Computed values

Formula	Symmetry	System	experiment	Functional	Remark	Result
BaGaPO	P3m1	-	-	TM	-	calculated lowest direct bandgap 1.801 eV
Ga5P3Sb2	R3m	keeping the In5P3Sb2 lattice	-	DFT-HSE06	-	calculated band gap 0.00 eV
Fe2NiPb	F-43m	-	-	optB88-vdW	-	cell volume per atom 14.4 Å^3/atom
MgZn3O4	Cmmm	-2.4% uniaxial strain parallel to [100]	Mg0.25Zn0.75O (alloy, wurtzite, P63mc): band gap = 3.8 eV (film, 300 K, optical absorption)	DFT-HSE06	-	calculated lowest direct bandgap 3.200 eV
CaAl2S4	R-3m	-	-	r2SCAN+rVV10	-	effective mass of electrons 0.30 m₀
YHfZr2N	P4/mmm	keeping the ScHfZr2N lattice	-	mBEEF	-	DOS within ~0.2 eV of EF 0.885 states/eV per atom
MgMnPt2	Pmmm	+2.25% uniaxial strain along [110]	-	DFT-r2SCAN	-	total magnetic moment per atom 0.00 μB per atom
CdSn4SeTe4	I4mm	-	-	DFT-r2SCAN	-	cell volume per atom 30.5 Å^3/atom
In2Al3N5	R3m	under an applied pressure of 20 GPa	-	DFT-r2SCAN	-	ε(0) 8.7
AlPbO3	P-31m	-	-	DFT-PBEsol	-	lowest optical phonon frequency at Γ (imaginary shown as negative) 73.65 cm-1; orientation-averaged phonon thermal conductivity at room temperature 10.05 W/m·K; κL perpendicular to c at room temperature 11.82 W/m·K; c-axis lattice thermal conductivity at room temperature 6.508 W/m·K; mean κ_lat of the monoisotopic crystal at room temperature 10.06 W/m·K
Sc2PN	P4/mmm	-	-	DFT-HSE06	doubtful: the cell and its end members may not have kept one structure	mixing enthalpy with respect to Fm-3m ScN and Fm-3m ScP 448.9 meV per atom
MgBe2SeS2	Cc	-	-	DFT-PBEsol	-	lowest optical phonon frequency at Γ (imaginary shown as negative) 86.86 cm-1